Computed values

r2SCAN meta-GGA run on O7Pt2Sc2 (space group C2/c, monoclinic) finished: B0 = 150 GPa
r2SCAN meta-GGA run on CaBi2O5 (space group Pbca) finished: net magnetic moment μ = 0.0 μB/atom
r2SCAN meta-GGA run on Ir3Mn2Pt2 (space group I4/mmm, tetragonal) finished: net magnetic moment μ = 0.0 μB/atom
r2SCAN+rVV10 run on Na2Ca2SiTe (space group R-3m) finished: net magnetic moment μ = 0.0 μB/atom
r2SCAN+D4 run on CuPtTe (space group P-3m1, trigonal) finished: B0 = 76 GPa
r2SCAN meta-GGA run on four-layer hexagonal BaO3Ru finished: average volume per atom = 14 Å3/atom [experimental value: BaO3Ru (R-3m): volume = 13.78 Å³/atom (diffraction)]
HSE06 hybrid DFT run on ordered In0.5Al0.5O (space group Pna2_1, orthorhombic) finished: computed smallest direct gap = 2.38 eV, computed SOC-corrected band gap = 1.67 eV, density ρ = 4.89 g/cm³, decomposition energy (negative if stable) = 215 meV per atom
r2SCAN meta-GGA run on Al2MgRu (space group Fm-3m, cubic), (100) surface plane (remark: on (100), next to Ru) finished: r2SCAN dissociative adsorption energy of H2 (adjacent fragments) = -0.38 eV
G₀W₀@r2SCAN run on ordered Ga1.5Al0.5O3 (space group Pna2_1, orthorhombic) finished: computed G₀W₀ quasiparticle band gap = 5.71 eV [experimental value: Ga1.5Al0.5O3 (alloy, monoclinic beta, C2/m): band gap = 5.15 eV (film, XPS energy loss onset)]
r2SCAN+rVV10 run on STl2 (space group P6_3/mmc, hexagonal) finished: sliding barrier ΔE_slide = 2.89 meV Å⁻², sliding energy barrier (higher value if there are two interlayer gaps) = 2.89 meV Å⁻²
r2SCAN meta-GGA run on BeCaHO5P (space group P2_1/c, monoclinic) finished: average volume per atom = 10 Å3/atom
r2SCAN meta-GGA run on Ca6GeO8 (space group Fm-3m) finished: net magnetic moment μ = 0.0 μB/atom
DFT (PBEsol) run on SrCaCu4 (space group Imm2), (121) surface finished: E_surf = 0.8 J/m^2
r2SCAN meta-GGA run on NaSe3SnSr3 (space group I-43m, cubic) finished: density ρ = 4.32 g/cm³, decomposition energy (negative if stable) = 65 meV per atom, cohesive energy = 3.95 eV per atom
HSE06 hybrid DFT run on Ca3N2 (space group Pbcn, orthorhombic) finished: computed smallest direct gap = 2.32 eV [experimental value: Ca3N2 (α, anti-bixbyite, Ia-3): band gap = 1.55 eV]
DFT (PBEsol) run on Ge3Ti4 (space group I-43d, cubic) finished: computed band gap Eg = 0.0 eV